First-principles data

| crystal | space group | system | measured | theory | remark | calculated smallest direct gap [eV] |
|---|---|---|---|---|---|---|
| Na5Cl4Br | C2/m | - | - | DFT-LDA | - | 4.140 |
| monoclinic W2S3Te | Cm | ultrathin sheet, 2 layers | - | DFT-LDA | - | 0.726 |
| monoclinic indium sulphide (In2S3) | P2_1/m | (010)-oriented surface, 13.6 Å film | bulk In2S3 (β, I41/amd): smallest direct gap = 2.03 eV (300 K, optical) | HSE | - | 2.304 |
| monoclinic yttrium lutetium scandium oxide Y2LuScO6 | P2_1/c | - | - | HSE | - | 6.085 |
| monoclinic cesium trichlorostannate | - | - | optical gap = 3.33 eV (at room temperature, by UV-visible absorption spectroscopy, on a powder) | DFT-LDA | - | 2.375 |
| Hf2SSe3 | P2/m | sheet, 1 layer | bulk Hf2SSe3 (alloy, P-3m1): band gap = 1.35 eV (300 K, optical absorption edge) | HISS+SOC | - | 1.606 |
| monoclinic Hf2TiS5Se | Cm | ultrathin sheet, 3 layers | - | HISS | - | 1.676 |
| monoclinic tungsten tin sulfide W4SnS10 | Cm | ultrathin sheet, 1 layer | - | HSE06+D3(BJ) | - | 0.317 |
| (100) tetragonal cesium magnesium iodide Cs2MgI4 surface | I4/mmm | 14.5 Å film | - | HSE | - | 3.727 |
| SrCaO4 | C2/m | - | - | r²SCAN | doubtful: it relaxed to a cell whose proportions differ from the given one's by over 8% | 2.976 |
| BiSb5SeTe8 | Cm | sheet, 1 layer | - | r2SCAN+rVV10 | - | 0.955 |
| monoclinic Ga4AlN3P2 | C2 | - | - | PBEsol+D3 | - | 1.427 |